First-principles data

Within r2SCAN+SOC, Ir3 Pt1 Rh3 (0001) in R-3 (slab thickness = 8.8 Å) is found to have a work function of 5.38 eV. Co2 Fe7 in P-3m1 was studied in PET-OMat-S (machine-learned potential), where its shear modulus (Hill average) equals 89.25 GPa, its Young's modulus (Hill average) equals 228.2 GPa, its elastic constant C11 equals 305.4 GPa, its elastic constant C12 equals 113.6 GPa, its elastic constant C13 equals 97.11 GPa and its elastic constant C33 equals 319.9 GPa. The neutral bismuth vacancy (VBi) (8-fold site) in Ba2 Bi3 Ca4 F2 in I4/mmm (relative to the pure elements, supercell of 33 atoms) was studied in r²SCAN, where its formation energy equals 4.17 eV. The neutral scandium vacancy (VSc) in O4 Sb1 Sc1 in I41md (24 atoms per supercell) was studied in HSE, where its calculated gap between filled and empty levels equals 0.686 eV, its net spin moment of the cell equals 3 μB and its largest spin moment on one atom equals 0.707 μB. Silver-site cadmium (CdAg) in Ag1 Au3 La4 in Pm (substitution level 1/4) was studied in HSE, where its substitution energy equals 0.12 eV. Within r²SCAN, a neutral platinum-on-tantalum antisite defect (PtTa) in Pt1 Ru1 Ta2 in I4/mmm (32 atoms per supercell) is found to have a mean outward shift of the defect site's first shell of neighbours of -0.049 Å and a largest shift of a host atom of 0.148 Å. Experiment gives undoped CuAlS2 (I-42d) a band gap of 3.46 eV. Aluminum-site tellurium (TeAl) in chalcopyrite copper aluminum sulfide (substitution level 1/8) was studied in HSE (remark: doubtful: a missing or small moment may come from starting with too little spin, or none), where its calculated widest gap near the Fermi level equals 0.851 eV, its calculated gap between filled and empty levels equals 0.000 eV, its net spin moment of the cell equals 0.000 μB and its largest spin moment on one atom equals 0.000 μB. Within GGA-PBEsol, the (11-20) surface of GdZnPO in R-3m (5.8 Å film) is found to have a net magnetic moment of 1.75 μB per atom. Nitrogen-site oxygen (ON) (site 3 of 4) in Hf3 N8 Ti5 in R-3m (12.5% O doping) was studied in r²SCAN, where its lattice constant a equals 3.074 Å, its lattice constant c equals 60.60 Å, its mean distance from the doped site to its 6 nearest neighbours equals 2.268 Å and its change in volume per atom equals 0.298 %. A neutral Cu vacancy in Ba4Mg2RhCu in P-6m2 (32-atom cell, from the pure elements) was studied in r2SCAN+D3(BJ)+SOC (remark: doubtful: it includes the strain energy of another functional's geometry), where its formation energy equals 0.33 eV. Oxygen-site fluorine (FO) in B2 La5 N4 O2 in P-1 (substitution level 1/4) was studied in GGA-PBEsol, where its substitution energy equals 0.53 eV. Within r²SCAN, Se substituting for S (next to 4 Zn) in MgZn5S3Te3 in P3m1 (1 in 9) is found to have a substitution energy of 0.04 eV. Within GGA-PBEsol, Cd4 Mg2 P1 Te7 Zn2 in R3m (middle impurity pair) (remark: doubtful: the reference from which the result counts may be unsound) is found to have an interaction energy of the pair (negative for attraction) of -0.181 eV. Within vdW-DF-cx, the (001) surface of CsVSe2 in C2/c (10.6 Å film) is found to have a net magnetic moment of 0.48 μB per atom. Within GGA-PBEsol, As1 Ga2 In3 Sb4 (010) in Cm (slab thickness = 6.7 Å) (remark: doubtful: the gap is so narrow that the bands may be crossed or inverted) is found to have a calculated smallest direct gap of 0.267 eV. Ir1 Y8 Zn2 in C2/m was studied in GGA-PBEsol (remark: without LO-TO splitting), where its highest zone-center phonon frequency equals 182 cm⁻¹.